Computed values

| Formula | Symmetry | System | Method | Volume [Å³ per atom] | experimental value |
|---|---|---|---|---|---|
| NbOTe | #65 | - | SevenNet-0 (machine-learned potential) | 18.8 | - |
| ordered GeSe₀.₅Te₀.₅ | #8 | under biaxial strain of -1% in the (010) plane | r2SCAN | 25.4 | - |
| MgSnN₂ | #46 | - | PBE | 17.4 | - |
| LaH₂F | #191 | - | WC | 17.1 | - |
| Th₂CeO₆ | #71 | uniaxial strain ε = -0.8% along [001] | MACE-MPA-0 (machine-learned potential) | 14.3 | - |
| B₂NAs | #164 | - | rVV10 | 11.9 | - |
| AlTaN₂O | #12 | under biaxial strain of +0.8% in the (001) plane | SevenNet-l3i5 (machine-learned potential) | 12.2 | - |
| YScN₂ | #123 | - | rSCAN | 13.1 | - |
| ordered Sn₀.₅Ge₀.₅S₁.₇₅Se₀.₂₅ | #156 | - | PET-OMAD-S+D3(BJ) (machine-learned potential) | 19.8 | - |
| InGaAl2N4 | P-42m | -0.8% uniaxial strain along [001] | PET-OMat-S (machine-learned potential) | 12.1 | - |
| Pb₃CGe₂ | #119 | - | r2SCAN+rVV10 | 27.1 | - |
| ordered Sn₀.₅Ge₁.₅SiN₄ | #6 | under biaxial strain of -1.6% in the (001) plane | PBEsol | 12.0 | - |
| SrCa₂F₆ | #139 | - | PET-MAD-S 1.6 (machine-learned potential) | 14.4 | - |
| NiAgCu4 | Pm | - | SevenNet-l3i5 (machine-learned potential) | 12.8 | - |
| Al₃PAs₂ | #156 | under biaxial strain of +1.5% in the (112̄0) plane | GFN1-xTB (tight binding) | 21.9 | - |
| AlB₃N₂Sb₂ | #156 | - | r2SCAN+rVV10 | 14.6 | - |
| Zr₃Mo₃CN₅ | #156 | - | MACE-MPA-0 (machine-learned potential) | 11.4 | - |
| Al3P2As | P3m1 | -0.5% uniaxial strain along [0001] | PBE | 21.7 | - |
| B11 TiCu | - | - | PBEsol | 13.8 | volume = 14.22 Å³/atom (diffraction) |
| R8 Ge | #148 | - | PET-OMAD-S (machine-learned potential) | 20.4 | Ge (Fd-3m): volume = 22.64 Å³/atom (298 K, diffraction) |
| TaVN₂ | #174 | at 4.5 gigapascals | PET-OMAD-S (machine-learned potential) | 10.1 | - |
| In₂GeSnO₇ | #8 | - | MACE-MPA-0+D3(BJ) (machine-learned potential) | 14.0 | - |
| Cs₂PbMgBr₆ | #123 | - | r2SCAN | 36.9 | - |
| PbCdTe₂ | #166 | under biaxial strain of +0.5% in the (0001) plane | PET-OMat-S (machine-learned potential) | 32.2 | - |